When intermetallic NbBe2 (Fd-3m) is calculated with DFT (PBE), the average volume per atom is 12 Å³ per atom. We ran hybrid DFT (HSE06) on KAgPtO2 (potassium silver platinum oxide) (Cmcm) and found that its average volume per atom is 17 Å³ per atom. We ran r²SCAN+rVV10 on TcBr4 (I4/mmm) and found that its average volume per atom is 28 Å³ per atom. As measured, TcBr4 (Pbca) has a volume of 28.38 Å³/atom (157 K, diffraction). We ran DFT (r2SCAN) on intermetallic LiPt (P-6m2) and found that its average volume per atom is 14 Å³ per atom. Experimentally, it has a volume of 13.62 Å³/atom (diffraction). We ran r²SCAN+U+rVV10 on MnVO3(SO4) (P21) and found that its average volume per atom is 14 Å³ per atom. When Y2Cu4P5 (yttrium copper phosphide) (I4/mmm) is calculated with DFT (r2SCAN), the average volume per atom is 16 Å³ per atom. When intermetallic Sc2Hf6Zr (Cmcm) is calculated with DFT (r2SCAN), the average volume per atom is 23 Å³ per atom. When BaEuNb2O6 (barium europium niobium oxide) (P4/mmm) is calculated with DFT (r2SCAN), the average volume per atom is 13 Å³ per atom.